Computed values

cubic SrLaAuGe in F-43m, (110) surface, film thickness 5.3 Å | HSE06 hybrid DFT | theoretical VBM–CBM gap: 0.59 eV
AuSn4Sb3 in Pmn21 | r2SCAN meta-GGA | theoretical VBM–CBM gap: 0.00 eV
tetragonal CrGeO4 in I4_1md, (110) surface, film thickness 4.4 Å | HSE06 hybrid DFT | theoretical VBM–CBM gap: 2.31 eV
monoclinic PtPdTe4 in C2/m, (110) surface, film thickness 4.0 Å | HISS | theoretical VBM–CBM gap: 0.00 eV
tetragonal YbNi4P2 in P4_2/mnm, (001) surface, film thickness 5.3 Å | r2SCAN+rVV10 | theoretical VBM–CBM gap: 0.00 eV [measured: bulk YbNi4P2 (P42/mnm): band gap = 0 eV (a metal, no gap)]
hexagonal LaPdCd in P-62m, (10-10) surface, film thickness 13.2 Å | HSE06 hybrid DFT | theoretical VBM–CBM gap: 0.00 eV
tetragonal Hf3Zr2CN4 in I4/mmm | HSE06 hybrid DFT | theoretical VBM–CBM gap: 0.00 eV
half-Heusler LiGaSi, (110) surface, film thickness 16.4 Å | r2SCAN+D3(BJ)-ATM+SOC | theoretical VBM–CBM gap: 0.00 eV
monoclinic MnFeAu4Pd3 in Cm | AM05 | theoretical VBM–CBM gap: 0.00 eV
Fe2Co3Ge in P-3m1, (10-10) surface, 10.3 Å film | HSE06 hybrid DFT | theoretical VBM–CBM gap: 0.00 eV
monoclinic Ba2SnTe3 in C2/c, (001) surface, film thickness 4.5 Å | HISS | theoretical VBM–CBM gap: 1.49 eV
monoclinic Ni3Al2AgCu9 in Cm | DFT (PBEsol) | theoretical VBM–CBM gap: 0.00 eV